DFT results

r2SCAN gives Nb3ReOs in R-3m a calculated E_gap of 0.0 eV. r2SCAN0 predicts that tetragonal Ca15CuO16 in I-4m2, #119 has a ΔHf of -2.6 eV atom⁻¹. r2SCAN+rVV10 gives trigonal Se2S7 in P31, #144 an elastic shear modulus of 4 GPa and an E-modulus of 10 GPa. r2SCAN predicts that tetragonal Li2Ba4Si4O12Te in I-42m, #121 has a K0 of 61 GPa. r2SCAN gives B31 rhodium germanide a volume per atom of 15 Å³/atom. As measured, it has a volume of 15.01 Å³/atom (diffraction). r2SCAN+rVV10 predicts that the (10-12) surface of NiPdSb2 in P-3m1 (no spin) has an E_vac − EF of 4.8 eV. r2SCAN predicts that V4AlC3 MAX phase has a ΔHf of -0.6 eV atom⁻¹. r2SCAN gives hexagonal Ta4C3N in P63/mmc, #194 a net magnetization of 0.0 μ_B/atom. r2SCAN gives monoclinic Sc5Ti4N7 in C2/m, #12 a K0 of 191 GPa. r2SCAN gives Mg3WN4 in Pm a volume per atom of 13 Å³/atom. RPBE gives the (11-21) face of hexagonal La3RuPt2In3 in P-62m, #189 a RPBE-calculated carbon adsorption energy ΔE_C* of 2.61 eV. HSE06 gives monoclinic ordered Sn0.5Ge0.5O2 in P21/c, #14 a calculated E_gap of 3.0 eV. RPBE predicts that the (100) face of monoclinic Co3SbTe3Se2 in P21, #4 (slab: large) has a RPBE-calculated chlorine adsorption energy ΔE_Cl* of -0.17 eV. the study of doping limits (r2SCAN+rVV10, against HSE06's band edges) predicts that rhombohedral SiB3N4 in R-3m, #166 has a p-type doping limit relative to the valence band maximum of 2.50 eV, an n-type doping limit (E_CBM − EF) of 1.32 eV and a larger of the doping-limit offsets EC − E_lim(n) and E_lim(p) − EV of 2.50 eV. HSE06 predicts that ZrSi2 in P6222 has a calculated E_gap of 0.0 eV. Measurements on ZrSi2 (Cmcm) find a band gap of 0 eV (metallic, no gap). PBEsol predicts that orthorhombic ZrCd in Cmcm, #63 has a net magnetization of 0.0 μ_B/atom.